DFT results

DFT (LDA) run on Hg2Zn2S3Se (P3m1), In substituting for Zn (site 1 of 4), 1 in 12 (remark: doubtful: it includes the strain energy of another functional's geometry) finished: substitution energy E_sub = 0.90 eV
DFT (LDA) run on trigonal tellurium(0001) slab, 11.9 Å thick film finished: E_vac − E_CBM = 5.17 eV [observed: Te (P3121): electron affinity 4.6 eV]
MACE-MPA-0 (machine-learned potential) run on TiNb2MnP2 (Pmn21) finished: G_Hill = 89.39 GPa, VRH Young's modulus = 230.8 GPa, highest Γ-point phonon frequency of the simulation cell = 452.0 cm-1, polycrystalline Poisson's ratio ν (Hill average) = 0.291, aggregate compressional wave velocity V_P = 6.641 km/s, shear sound speed (polycrystalline) = 3.607 km/s
SevenNet-0 (machine-learned potential) run on Fe5Ni (Cmmm), (010) surface, 5.9 Å film finished: surface energy = 1.38 J/m^2
rev-vdW-DF2 run on boron nitride (#187), neutral interstitial O, 36-atom simulation cell finished: largest displacement of a host atom = 0.221 Å
optB86b-vdW run on cassiterite (tin dioxide), (001) facet, 6.5 Å thick film finished: IP = 7.05 eV [observed: SnO2 (rutile, P42/mnm): ionisation energy 8.5 eV]
HSEsol run on Sb4 Se1 Te5 (#10), 2D sheet, 3 layers thick finished: E_vac − E_CBM = 4.52 eV
DFT-PBEsol run on Ga2Al4As2PSb3 (Pm) finished: hole conductivity effective mass (directional harmonic mean) = 0.154 m₀, G_Hill = 34.82 GPa, VRH Young's modulus = 87.99 GPa, highest Γ-point phonon frequency of the simulation cell = 407.3 cm-1, formation energy referenced to the Pm phases of Ga₂Al₄As₃Sb₃ and Ga₂Al₄P₃Sb₃ = 1.826 meV/atom, polycrystalline Poisson's ratio ν (Hill average) = 0.264